Simulation summary

## AsGa$_{3}$P$_{2}$ in C222
r²SCANh results
calculated band gap: 2.11 eV

## As$_{5}$BGa$_{4}$ in I$\bar{4}$m2, -1% uniaxial strain along [100]
CHGNet 0.3.0 (machine-learned potential) results
remark: without LO-TO splitting
maximum zone-center phonon frequency (no LO-TO splitting): 495 cm-1

## Ag$_{2}$Co$_{3}$Cu in C2/m, on the lattice of Co3Ag2Al
DFT-PBEsol results
average nearest-neighbor distance: 2.501 Å
average distance from the Cu site to its 12 nearest neighbors: 2.729 Å

## AlIn$_{2}$Ir$_{3}$ in P4/mmm, +3.6% biaxial strain in the (001) plane
hybrid DFT (HSE06) results
calculated band gap: 0.00 eV

## As$_{2}$B$_{3}$Sb in P$\bar{4}$m2
PET-MAD-S 1.6 (machine-learned potential) results
V/N: 15.1 Å^3/atom

## Cd4HgSSe4 in R3m, +1.6% biaxial strain in the (0001) plane
Stillinger-Weber (force field) results
softest optical mode frequency at q = 0 (negative if unstable): 36.67 cm-1

## Ba$_{2}$CoSn in R3m
DFT (r2SCAN) results
net magnetic moment μ: 0.25 μB/atom

## O$_{3}$TiZn in P$\bar{1}$, -1% biaxial strain in the (001) plane
DFT (r2SCAN) results
V/N: 14.0 Å^3/atom

## AlGeTe$_{2}$ in R$\bar{3}$m, on the lattice of InGeTe2
vdW-DF results
remark: without LO-TO splitting
maximum zone-center phonon frequency (no LO-TO splitting): 175 cm-1

## Cu$_{2}$S$_{2}$Se$_{2}$SiZn in Fmm2, -1% biaxial strain in the (001) plane
DFT-PBEsol results
calculated band gap: 0.84 eV

## IrMgPtZn in F$\bar{4}$3m
hybrid DFT (HSE06) results
DOS near E$_{F}$ (about ±0.2 eV): 0.222 states/eV per atom
mean carrier speed at the Fermi energy: 11.21 10⁵ m/s

## KO$_{2}$RbZn in I4mm
MACE-MPA-0 (machine-learned potential) results
compression modulus: 26 GPa

## As$_{3}$Ga$_{2}$In$_{2}$Sb in Amm2, on the lattice of In2Ga2P3Sb
DFT (r2SCAN) results
average nearest-neighbor distance: 2.483 Å
average distance from the As site to its 4 nearest neighbors: 2.508 Å

## AgO$_{4}$PZn in I$\bar{4}$, +1.6% biaxial strain in the (001) plane
MS0 results
V/N: 14.5 Å^3/atom
measured: unstrained AgO4PZn (P21/c): volume 14.08 Å³/atom (296 K, diffraction)

## ordered AlP$_{0.25}$As$_{0.75}$ in P$\bar{4}$m2
DFT-PBEsol results
softest optical mode frequency at q = 0 (negative if unstable): 81.21 cm-1
average high-frequency dielectric constant: 9.187
average lattice thermal conductivity at room temperature: 44.29 W/m·K
κ$_{L}$ (⊥ c, 300 K): 47.22 W/m·K
c-axis lattice thermal conductivity at room temperature: 38.43 W/m·K
mean κ$_{lat}$ of the monoisotopic crystal at room temperature: 44.29 W/m·K

## C15 TaV$_{2}$, -3% uniaxial strain along [110]
HISS results
DOS near E$_{F}$ (about ±0.2 eV): 0.842 states/eV per atom
E$_{strained}$ − E$_{unstrained}$: 1.205 meV atom⁻¹
uniaxial stress σ (positive in tension): -2.313 GPa

## NbRuAs in F-43m
OFR2 results
average electron effective mass: 0.30 m₀

## CMgScZr$_{2}$ in P4/mmm
DFT (r2SCAN) results
DOS near E$_{F}$ (about ±0.2 eV): 0.477 states/eV per atom
isotropically averaged Drude plasma energy: 3.090 eV
Drude ħω_p (ab-plane component): 3.200 eV
unscreened plasma frequency along c: 2.855 eV
direction-averaged ρλ: 20.64 10⁻¹⁶ Ω m²
basal-plane ρλ: 19.50 10⁻¹⁶ Ω m²

## zinc-blende CdTe
DFT-PBEsol results
V/N: 34.2 Å^3/atom
measured: volume 34.01 Å³/atom (diffraction)

## Al$_{2}$InN$_{3}$ in P$\bar{3}$m1, +1.6% uniaxial strain along [11-20], other dimensions held
HSE12 results
calculated band gap: 4.04 eV

## In5GaSb6 in C222
PET-MAD-S 1.6 (machine-learned potential) results
V/N: 33.9 Å^3/atom

## chalcopyrite BeSiN2 in I-42d, at 2.5 GPa
PET-OMat-S (machine-learned potential) results
average lattice thermal conductivity at room temperature: 169.9 W/m·K
κ$_{L}$ (⊥ c, 300 K): 162.4 W/m·K
c-axis lattice thermal conductivity at room temperature: 184.7 W/m·K
mean κ$_{lat}$ of the monoisotopic crystal at room temperature: 177.7 W/m·K

## As$_{4}$CdGeSiZn in I$\bar{4}$
r²SCAN+rVV10 results
DOS near E$_{F}$ (about ±0.4 eV): 0.102 states/eV per atom

## Nb2IrAl3 in P63/mmc
DFT (r2SCAN) results
phonon-limited basal-plane resistivity at room temperature: 63.93 μΩ·cm
phonon contribution to the c-axis resistivity at room temperature: 31.24 μΩ·cm
EPC constant λ: 0.383
electron MFP at room temperature: 4.698 nm